DFT results

Task: estimate the optB88-vdW result for the (010) surface of Cu2HgSnS4 (Pmn21) (13.4 Å film).
Answer: calculated band gap 0.0 eV
When bulk Cu2HgSnS4 (I-42m) is measured, the optical gap is 0.9 eV (at an unstated temperature).

Task: estimate the hybrid DFT (HSE06) result for a (100) slab of Gd2S3-type scandium oxide (d_slab = 5.6 Å).
Answer: calculated band gap 5.2 eV
Measurements on bulk Sc2O3 (Ia-3) find a band gap of 5.7 eV.

Q: What does DFT (LDA) give for MnFe₄Ni (Amm2)?
A: The calculated band gap is 0.0 eV.

Task: estimate the r2SCAN+SOC result for a (100) slab of LaRuGe₃ (I4mm) (d_slab = 8.8 Å).
Answer: calculated band gap 0.0 eV

Q: What does hybrid DFT (HSE06) give for the (110) surface of Cu2HgGeS2Se2 (Fmm2) (8.4 Å film)?
A: The calculated band gap is 0.2 eV.

Q: What does TM give for a (11-20) slab of Mg₂Cd₃Se₃Te₂ (R3m) (d_slab = 8.8 Å)?
A: The calculated band gap is 1.8 eV.

Task: estimate the hybrid DFT (HSE06) result for CoAu₂Zn₅ (I4/mmm).
Answer: calculated band gap 0.0 eV

Task: estimate the hybrid DFT (HSE06) result for La₃IrPt (C2/m).
Answer: calculated band gap 0.0 eV